Simulation summary

- hcp metallic rhodium, uniaxial strain ε = +0.8% along [11-20]: GFN1-xTB (tight binding) V/N 14 A^3/atom; vs measured: unstrained Rh (Fm-3m): volume 13.75 Å³/atom (diffraction)
- CaSrSn2O6 in P4/mmm, no. 123: rigid-ion Morse (force field) V/N 13 A^3/atom
- Ru7B3 in P63mc, +2% biaxial strain in the (10-10) plane: r²SCAN V/N 12 A^3/atom; vs measured: unstrained Ru7B3 (P63mc): volume 11.37 Å³/atom (diffraction)
- Ag2HgI4 in I-4, -1.2% biaxial strain in the (001) plane: GFN1-xTB (tight binding) V/N 37 A^3/atom; vs measured: unstrained Ag2HgI4 (I-4): volume 36.01 Å³/atom (diffraction)
- GeSi2N4 in Pm, no. 6, uniaxial strain ε = +0.8% along [001]: GGA-PBEsol V/N 11 A^3/atom
- Hf3SSe5 in R3, no. 146, (0001) plane strained biaxially by -0.5%: optB88-vdW V/N 25 A^3/atom
- Sn3SSe2 in Immm: GGA-PBE V/N 27 A^3/atom
- C (carbon) in Fd-3m, no. 227: GGA-PBEsol V/N 6 A^3/atom; vs measured: volume 5.67 Å³/atom (303 K, diffraction)
- Fe2CoAu in P4/mmm: GGA-PBE V/N 13 A^3/atom
- Ru3CoAl6 in P3m1, no. 156, uniaxial strain ε = +1% along [1-100]: GGA-PBEsol V/N 15 A^3/atom
- TiPtSi in F-43m, no. 216, (001) plane strained biaxially by -1.6%: r²SCAN V/N 17 A^3/atom
- KBiZr2O6 in P4/mmm, no. 123: GGA-PBEsol V/N 14 A^3/atom
- Ge2SbScTe5 in P3m1, no. 156: DFT-LDA V/N 27 A^3/atom
- high-temperature clinoenstatite (magnesium metasilicate): GGA-PBE V/N 11 A^3/atom; vs measured: MgSiO3 (Pbca): volume 10.40 Å³/atom (diffraction)
- NbRu3O8 in Cmmm, -4.5% uniaxial strain along [100]: MACE-MPA-0 (machine-learned potential) V/N 11 A^3/atom
- Fe2WMoO8 in P2, no. 3, (010) plane strained biaxially by -1.6%: GGA-PBE V/N 11 A^3/atom
- Cd3Be3S5Se in P3m1, -1% uniaxial strain along [0001]: GGA-PBEsol V/N 20 A^3/atom
- SnSiO3 in R-3: GGA-PBEsol V/N 14 A^3/atom
- InBNSb in R3m, no. 160: GGA-PBEsol V/N 17 A^3/atom
- HgZn3S2Se2 in P3m1, no. 156: r2SCAN+D3(BJ) V/N 22 A^3/atom
- NiAs-type titanium monoantimonide in P63/mmc, no. 194, uniaxial strain ε = +3% along [0001]: DFT-LDA V/N 21 A^3/atom; vs measured: unstrained TiSb (P63/mmc): volume 22.91 Å³/atom (diffraction)
- YSc in P-6m2, no. 187, (0001) plane strained biaxially by -2.4%: GGA-PBEsol V/N 26 A^3/atom
- AuInSe2 in P3m1, no. 156: GGA-PBEsol V/N 27 A^3/atom
- paraelectric LN in R-3c, no. 167, (0001) plane strained biaxially by +1.5%: GGA-PBEsol V/N 11 A^3/atom; vs measured: unstrained LiNbO3 (R-3c): volume 10.29 Å³/atom (diffraction)